Compound, Space group, Case, lab value, Functional, Result
Cs2CO3, P63/mcm, -, Cs2CO3 (P21/c): volume 21.21 Å³/atom (diffraction), DFT (PBEsol), cell volume per atom 19.9 Å3/atom
Na2ZnSi2O6, "Fdd2, orthorhombic", +0.75% axial strain in the [010] direction, -, DFT (PBE), theoretical band gap 3.86 eV
ordered Sn0.5Ge0.5O2, "I-4, tetragonal", -, -, DFT (r2SCAN), CBM effective mass 0.49 m0
Y2PF3, Cmmm, at 2 GPa, -, PET-MAD-S 1.6 (machine-learned potential), cell volume per atom 23.3 Å3/atom